DFT results

Li$_2$SiSe$_3$ (Imm2, orthorhombic)
functional: DFT (r2SCAN)
calculated VBM–CBM gap: 1.29 eV

La$_2$LuO$_3$ (P$\bar{3}$m1, trigonal)
functional: TM
calculated VBM–CBM gap: 0.00 eV

In$_3$GaBi$_4$ (P$\bar{4}$3m, cubic)
functional: hybrid DFT (HSE06)
calculated VBM–CBM gap: 0.00 eV

SrMoO$_4$ (R$\bar{3}$m, rhombohedral), with the lattice vectors of SrUO$_4$
functional: N12
calculated VBM–CBM gap: 0.51 eV

ScAl$_3$N$_4$ (Pm, monoclinic)
functional: DFT (r2SCAN)
calculated VBM–CBM gap: 4.15 eV

CaMg$_2$P$_2$ (P$\bar{3}$m1, trigonal)
functional: DFT (PBEsol)
calculated VBM–CBM gap: 1.26 eV

BAl$_3$P$_3$As (Pmm2, orthorhombic)
functional: HSEsol
calculated VBM–CBM gap: 1.49 eV

α-SnSe, -1.6% [100] uniaxial strain
functional: GW (G₀W₀@r²SCAN)
calculated VBM–CBM gap: 1.04 eV
expt.: unstrained SnSe (layered orthorhombic, Pnma): band gap = 0.86 eV (298 K)

CsYIn$_2$I$_4$Br$_2$ (P1, triclinic), +1% [001] uniaxial strain
functional: evGW0@r²SCAN
calculated VBM–CBM gap: 4.03 eV

GaAl$_5$SbAs$_5$ (P3m1, trigonal)
functional: MS2
calculated VBM–CBM gap: 0.63 eV

MgZn2Ga2O6 (R3m)
functional: TASK
calculated VBM–CBM gap: 2.97 eV

CuCd$_2$GaSe$_4$ (I$\bar{4}$, tetragonal)
functional: DFT (LDA)
remark: doubtful: the gap is so narrow that the bands may be crossed or inverted
calculated VBM–CBM gap: 0.03 eV

ScPS$_2$ (C2/c, monoclinic)
functional: hybrid DFT (HSE06)
calculated VBM–CBM gap: 0.00 eV

CdHg$_2$STe$_2$ (P3m1, trigonal)
functional: hybrid DFT (HSE06)
calculated VBM–CBM gap: 0.16 eV

Ba$_2$SeTe (P4/mmm, tetragonal)
functional: r²SCAN0
calculated VBM–CBM gap: 3.38 eV

PoSe$_2$ (C2/m, monoclinic)
functional: DD-r²SCANH
calculated VBM–CBM gap: 1.02 eV

Sn3O4 (P21/c), +1.2% biaxial strain in the (100) plane
functional: hybrid DFT (HSE06)
calculated VBM–CBM gap: 2.58 eV
expt.: Sn3O4 (P21/c): band gap = 2.61 eV (nanostructure, diffuse reflectance)

Zr$_2$TaRu$_6$Zn$_3$ (Cmmm, orthorhombic)
functional: HSE12s
calculated VBM–CBM gap: 0.00 eV

Ba3SrNb2O9 (P-3m1)
functional: SCAN0
calculated VBM–CBM gap: 5.62 eV

PbAt$_2$ (P6$_3$mc, hexagonal)
functional: CAM-B3LYP
calculated VBM–CBM gap: 4.53 eV

Cd$_3$HgF$_8$ (Pm, monoclinic)
functional: DD-PBE0
calculated VBM–CBM gap: 5.79 eV

TiPdNiAu (I$\bar{4}$m2, tetragonal)
functional: DFT (r2SCAN)
calculated VBM–CBM gap: 0.00 eV

HfTiRuPtSb2 (Cc), +1.6% uniaxial strain along [010]
functional: hybrid DFT (HSE06)
calculated VBM–CBM gap: 1.50 eV

BaRh$_2$As (R$\bar{3}$m, rhombohedral)
functional: r²SCAN+rVV10
calculated VBM–CBM gap: 0.00 eV